Simulation summary

PBE+D3 predicts that AlZr3 (Pm-3m) has an elastic constant C33 of 158 GPa, an elastic constant C44 of 82.0 GPa and an elastic constant C66 of 82.0 GPa.

Measurements on B2Ti (P6/mmm) find a C33 of 440 GPa (single crystal), a C44 of 262.6 GPa (single crystal, 300 K) and a C66 of 302.7 GPa (resonant ultrasound spectroscopy). r²SCAN+D4 predicts that AlB2-type B2Ti has an elastic constant C33 of 476 GPa, an elastic constant C44 of 275 GPa and an elastic constant C66 of 312 GPa.

Measurements on FRb (Fm-3m) find a C44 of 9.3 GPa (295 K). optB88-vdW gives B1 FRb an elastic constant C33 of 67.9 GPa, an elastic constant C44 of 9.7 GPa and an elastic constant C66 of 9.7 GPa.

GGA-PBE predicts that PtAs2 (Pa-3) has an elastic constant C33 of 291 GPa, an elastic constant C44 of 67.6 GPa and an elastic constant C66 of 67.6 GPa.

vdW-DF3-opt2 predicts that CeVO4 (I41/amd) has an elastic constant C33 of 288 GPa, an elastic constant C44 of 39.5 GPa and an elastic constant C66 of 10.7 GPa.

BEEF-vdW predicts that diopside (CaMgO6Si2) has an elastic constant C33 of 255 GPa, an elastic constant C44 of 76.0 GPa and an elastic constant C66 of 65.0 GPa.

RPBE predicts that AlN3Ti4 (P63/mmc) has an elastic constant C33 of 350 GPa, an elastic constant C44 of 149 GPa and an elastic constant C66 of 146 GPa.

revPBE gives infinite-layer LaNiO2 an elastic constant C33 of 229 GPa, an elastic constant C44 of 34.5 GPa and an elastic constant C66 of 75.2 GPa.

As measured, O2Sn (P42/mnm) has a C33 of 449.6 GPa (single crystal), a C44 of 103 GPa (single crystal, ultrasonic pulse superposition) and a C66 of 207.4 GPa (single crystal). optB86b-vdW predicts that rutile O2Sn has an elastic constant C33 of 391 GPa, an elastic constant C44 of 88.3 GPa and an elastic constant C66 of 189 GPa.

vdW-DF-cx gives zinc-blende AlP (F-43m) an elastic constant C33 of 127 GPa, an elastic constant C44 of 60.2 GPa and an elastic constant C66 of 60.2 GPa.

Experimentally, CsI (Pm-3m) has a C44 of 6.3 GPa (293 K). SCAN predicts that CsCl-type CsI has an elastic constant C33 of 25.3 GPa, an elastic constant C44 of 7.0 GPa and an elastic constant C66 of 7.0 GPa.

GGA-PBEsol predicts that B2 CoAl (Pm-3m) has an elastic constant C33 of 326 GPa, an elastic constant C44 of 153 GPa and an elastic constant C66 of 153 GPa.